First-principles data

DFT-PBE gives CoFe intermetallic in C2/m, #12 a volume of 11 Å³ per atom. Experimentally, CoFe (Pm-3m) has a volume of 11.66 Å³/atom (diffraction).

DFT-PBE predicts that GeHfSiTa in Pmn2_1, #31 has a density of states within about 0.2 eV of the Fermi level of 0.528 states/eV per atom.

PBE+U predicts that EuPt2As2 in P4/nmm has a largest spin moment on one atom of 6.710 μB.

SCAN gives ErGa2 intermetallic in P6/mmm, #191 ((10-10) biaxial strain, ε = +0.5%) a density of states within about 0.2 eV of the Fermi level of 0.793 states/eV per atom, a mean Fermi velocity of 3.611 10⁵ m/s, a spin polarisation near the Fermi level of -55.67 % and a largest spin moment on one atom of 2.981 μB.

PET-OMat-S (machine-learned potential) predicts that FeTiO3 in R3c has a volume of 11 Å³ per atom. Experimentally, FeTiO3 (R-3) has a volume of 10.53 Å³/atom (diffraction).

PBE+D3(BJ) predicts that ordered GaTe0.5Se0.5 in P-6m2, #187 (P-6m2-ordered, unlike-pair fraction 5%) has a volume of 27 Å³ per atom.

PET-OMat-S (machine-learned potential) gives half-Heusler BiLiMg a bulk modulus of 30 GPa.

PET-OMat-S (machine-learned potential) predicts that the strontium zirconium tantalum oxide Sr2ZrTaO6 in P4/mmm, #123 has a volume of 14 Å³ per atom.

DFT-PBEsol predicts that CuAu-ordered GaP0.5As0.5 has a volume of 21 Å³ per atom.

BKS (force field) predicts that low quartz (O2Si) has a volume of 13 Å³ per atom. In experiments on O2Si (P3221), the volume is 12.58 Å³/atom (diffraction).

GFN1-xTB (tight binding) predicts that GeSi5 in I-4m2, #119 (at 4 GPa) has a lowest optical phonon at the zone centre (negative if imaginary) of 87.86 cm⁻¹.

DFT (LDA) gives PbSiTaZr in Pmmm, #47 (at 12 GPa) a density of states within about 0.2 eV of the Fermi level of 0.513 states/eV per atom.